GAM predicts that the (100) surface of SrPtGa3 (Cmcm) (12.6 Å film) has a computed E$_g$ of 0.00 eV.

DFT-LDA gives SrI$_2$ (No. 166) a volume per atom of 42.0 Å^3/atom. When SrI2 (Pbca) is measured, the volume is 41.18 Å³/atom (diffraction).

r2SCAN meta-GGA gives Br substituting for Te (site 6 of 7) in CdHg6Te7 (Cm) (1 in 21) (remark: doubtful) a ΔE$_{sub}$ of -0.20 eV.

r²SCAN+SOC predicts that Sc3GeTe2 (C2/c) (remark: doubtful: it includes the strain energy of another functional's geometry) has a ΔH$_f$ of -1.26 eV atom⁻¹.

DFT (PBEsol) gives Si at the P position (Si$_{P}$) in RbAlPH (No. 186) (1 out of 18) (remark: doubtful) a computed maximum gap around the Fermi energy of 1.042 eV.

r2SCAN meta-GGA gives the (11-20) surface of PdPbF6 (R-3m) (11.0 Å film) a γ$_{surf}$ of 0.22 J/m2.

HSE06 hybrid DFT gives a (101)-oriented PoGa$_2$Se$_4$ surface (No. 87) (d$_{slab}$ = 9.7 Å) a valence band maximum below the vacuum level of 6.10 eV.

GAM predicts that Zn at the Fe position (Zn$_{Fe}$) (next to 8 Fe) in MnFe$_6$Co (No. 139) (1 out of 24) has a D(E) averaged from about 0.4 eV below to about 0.4 eV above E$_F$ of 0.837 states/eV per atom, a spin polarisation near the Fermi level of -43.67 %, a total spin magnetic moment of the cell of 78.91 μB and a max. atomic spin moment m$_s$ of 2.879 μB.